DFT results

Compound  Symmetry  System  Functional  Remark  Result  measured
HfSnS₄  P2/m  on the lattice of SnPtS4  r2SCAN+rVV10  -  mean nearest-neighbour distance 2.533 Å; average nearest-neighbor distance at the 6-coordinate Hf site 2.534 Å  -
monoclinic cerium niobate  -  -  r²SCAN  -  density of states N(E) averaged over approximately E_F ± 0.4 eV 0.669 states/eV per atom; DOS spin polarization near E_F 88.82 %; largest single-site spin moment (m_max) 0.826 Bohr magnetons  -
Ni6Zn2N  P4/mmm  -  SevenNet-0 (machine-learned potential)  -  bulk elastic modulus 190 GPa  -
In₂Ga₃P₂Sb₃  R3m  -  PBEsol  -  average volume per atom 27 Å³/atom  -
NbWSe₄  Cm  -  LAK  doubtful: it includes the strain energy of another functional's geometry  enthalpy of formation -0.7 eV atom⁻¹  -
HfZrSnS3Se3  Cm  on the lattice of HfZrTiS3Se3  r2SCAN+D3(BJ)  doubtful  imaginary part of the refractive index at 589 nm 1.123  -
Ni₂CuZn  Fm3̄m  -  r²SCAN  -  average volume per atom 11 Å³/atom  -
C₆H₉BF₃NO  P2₁/c  -  r2SCAN+D3(BJ)  doubtful: two programs disagree under rVV10  unit-cell edge length b 7.366 Å  a = 7.575, b = 7.524, c = 13.589 Å (98 K, X-ray diffraction, on the paper's own axes)
GaAl₇P₂As₆  Pm  -  HSE06  -  shortest bond length from Ga to its first coordination sphere 2.408 Å; maximum distance from Ga to its first-shell neighbors 2.471 Å  -
Pb₂BiNbO₆  R3  -  HLE17  -  electron effective mass m* 2.05 m₀  -
YAuSTe  R-3m  -  rev-vdW-DF2  -  average volume per atom 27 Å³/atom  -
MnGaGe  P4/nmm  spins alternating (001) planes  r²SCAN  -  cell parameter a 3.985 Å; c 5.921 Å; crystal density 6.969 g/cm3; mean nearest-neighbour distance 2.525 Å  MnGaGe (P4/nmm): a = 3.966, c = 5.885 Å
BaSrPbF6  Imm2  +2% uniaxial strain along [100]  GLLB-SC  -  computed minimum direct band gap 8.672 eV  -
TaCoNiGa  P4₂/mmc  -  HSE12s  doubtful  magnetic moment per atom 0.5 μB per atom  -
LiCd₂GaS₄  I4̄  +4.5% biaxial strain in the (001) plane  HSEsol  -  computed minimum direct band gap 2.507 eV  -
Li₂TaO₃  C2/m  Immm order  SevenNet-l3i5 (machine-learned potential)  -  total-energy difference E − E(ordered C2/m) -8.724 meV/atom  -
HfZrTi₆Mn₄  I4/mmm  -  TM  doubtful: the average over energy may be far from the value at the Fermi level itself, and can even change the other way  density of states N(E) averaged over approximately E_F ± 0.4 eV 1.197 states/eV per atom  -
Fe₃Cu₂  P3̄m1  -  PBEsol  -  magnetic moment per atom 1.6 μB per atom  -
Si₉C₇  R3m  at 0.5 GPa  r2SCAN+rVV10  doubtful  density of states N(E) averaged over approximately E_F ± 0.4 eV 0.209 states/eV per atom  -
Cd₄Zn₂Se₅Te  P3m1  -  BEEF-vdW  -  average volume per atom 29 Å³/atom  -
TaCoNiAl₅  Pmm2  -  r2SCAN+rVV10  -  density of states N(E) averaged over approximately E_F ± 0.2 eV 0.438 states/eV per atom  -
PdCo2Pt5Ni2  P2/m  -2% uniaxial strain along [100]  r²SCAN  -  magnetic moment per atom 0.8 μB per atom  -
Pb₂CoO₂Cl₂  I4/mmm  -  PBEsol+DMFT  -  computed energy gap 1.7 eV  -
Cd₈Mg₂SeSTe₈  P1  at 6 GPa  r²SCAN  -  electron effective mass m* 0.14 m₀  -